Calculated properties

Crystal	Space group	Case	Method	Result	expt.
Cu5NiSn2	Pmm2	+0.8% uniaxial strain along [010]	PBE	longest Sn–X distance (X = first-shell neighbor) 2.814 Å; mean lateral strain ε_lat -0.258 %	-
Mo3 S5 Se3 Ta1	Pm	uniaxially strained by +0.75% along [001]	optB88-vdW	DOS within ~0.4 eV of EF 0.228 states/eV per atom; E(ε) − E(0) 0.152 meV atom⁻¹; uniaxial normal stress (compression negative) 0.347 GPa	-
ordered Ga1.5Al0.5O3	R3	-	GLLB-SC	calculated smallest valence-to-conduction band gap at the same k-point 5.391 eV	Ga1.5Al0.5O3 (alloy, monoclinic beta, C2/m): band gap 5.15 eV (film, XPS energy loss onset)
Re1 S3 Se1 W1	P3m1	-	vdW-DF-C09	DOS within ~0.2 eV of EF 0.527 states/eV per atom; degree of spin polarisation around EF 7.01 %; maximum spin magnetic moment on a single atom 0.283 Bohr magnetons	-
Ag1 Al2 Ni1	R3m	biaxial ε∥ = -1.5%, (0001) plane	PBEsol	DOS within ~0.2 eV of EF 0.446 states/eV per atom; Fermi-surface average of vF 5.427 10⁵ m/s; half-trace of the in-plane stress tensor (compression negative) -3.537 GPa	-
SnO2 (tin dioxide)	P6_422	-	PBEsol	calculated band-gap energy 1.9 eV	SnO2 (rutile, P42/mnm): band gap 3.8 eV (powder, UV-vis-NIR diffuse reflectance)
MgGeN2 (magnesium germanium nitride)	R3m	biaxial ε∥ = +0.75%, (0001) plane	PBEsol	lattice constant a 3.224 Å; c lattice constant 16.15 Å; density 4.282 g/cc; average nearest-neighbor distance ⟨dNN⟩ 1.882 Å; shortest Mg nearest-neighbour distance 2.000 Å; longest Mg–X distance (X = first-shell neighbor) 2.143 Å	unstrained MgGeN2 (Pna21): density 4.41 g/cm³ (X-ray density, X-ray powder diffraction)
Mo1 S1 Se1	P-6m2	-	optB88-vdW	volume 20 Å³/atom	-
NaCl-type hafnium carbide	-	-	AM05	DOS within ~0.2 eV of EF 0.144 states/eV per atom; VRH shear modulus G 194.8 GPa; modulus of elasticity (Hill average) 466.1 GPa; elastic modulus C11 558.9 GPa; elastic modulus C12 104.6 GPa; elastic modulus C44 175.7 GPa	shear modulus 179 GPa (ceramic, 298 K, self-bonded sintered compact), Young's modulus 460 GPa, C11 500 GPa, C12 114 GPa (B1 NaCl, 298 K), C44 180 GPa (B1 NaCl, 298 K)
TaNb3C4	C2/m	at 3 GPa	PET-MAD-S 1.6 (machine-learned potential)	volume 11 Å³/atom	-
Be2 C2 Ta1 V1	P-6m2	-	MACE-MPA-0 (machine-learned potential)	K0 301 GPa	-
Sn (tin)	Fm-3m	-	WC	volume 27 Å³/atom	Sn (I41/amd): volume 27.05 Å³/atom (diffraction)